Simulation summary

Calculations on NiCo3 in P-6m2 with WC (remark: doubtful: it includes the strain energy of another functional's geometry) yield an energy relative to the P2/m phase of 5.91 meV atom⁻¹.
With LDA, we obtain for ordered ZnS0.5Te0.5 in P3m1 (ordering with P3m1 symmetry, 38% of pairs unlike) a cell volume per atom of 22.9 Å^3/atom.
With CHGNet 0.3.0 (machine-learned potential), we obtain for a 2D sheet of C (uniaxial strain of +2% in the sheet plane, transverse to the shortest primitive vector) an energy relative to the unstrained structure of 7.269 meV atom⁻¹ and a 2D uniaxial stress σ (positive in tension) of 5.003 N/m.
With optB86b-vdW, we obtain for NiFe7B4 in Amm2 (at 2.5 gigapascals) a near-Fermi-level density of states (DOS, window half-width ≈ 0.4 eV) of 0.812 states/eV per atom, a spin polarization ratio near the Fermi energy of -16.98 % and a largest local magnetic moment (spin contribution) of 1.987 μB.
With PBE, we obtain for NiIrCo2As2 in P-62m a magnetic moment per atom of 0.16 μ_B/atom.
Calculations on pilsenite (Bi4Te3) ((0001) in-plane biaxial strain of -1.5%) with GFN1-xTB (tight binding) yield an energy relative to the unstrained structure of 2.494 meV atom⁻¹ and an average in-plane stress (σxx + σyy)/2 (tensile > 0) of -0.855 GPa.
Calculations on a sheet of ZrTe2 (-1.5% biaxial strain in its plane) with PBE yield a near-Fermi-level density of states (DOS, window half-width ≈ 0.2 eV) of 0.361 states/eV per atom.
With r2SCAN, we obtain for SiH in P-3m1 (-2% biaxial strain in the (0001) plane) (remark: doubtful) a directionally averaged hole effective mass (harmonic mean) of 0.277 m_0.
When Ag (Fm-3m) is measured, the volume is 17.05 Å³/atom (293 K, diffraction). With PBEsol, we obtain for Ag a cell volume per atom of 16.7 Å^3/atom.
Calculations on ordered Na0.75Li0.25Cl in P-43m with MACE-MPA-0 (machine-learned potential) yield a bulk modulus B0 of 19 GPa.
With PBE, we obtain for AlGa2ScO6 in R3 (ordering with R3 symmetry, 23% of pairs unlike) an E_form of -2.48 eV per atom.
When GaP (F-43m) is measured, the Poisson's ratio is 0.31 (single crystal), the Knoop hardness is 9.45 GPa (25 g load, varies by ±1550 MPa with indenter orientation) and the longitudinal speed of sound is 6.33 km/s. Calculations on wurtzite GaP with LDA yield a stiffness matrix element C13 of 43.26 GPa, a stiffness matrix element C33 of 196.5 GPa, a stiffness matrix element C44 of 42.29 GPa, a Voigt-Reuss-Hill Poisson ratio ν_VRH of 0.262, an empirical Vickers hardness estimate of 7.886 GPa and a longitudinal acoustic velocity (polycrystalline average) of 6.230 km s⁻¹.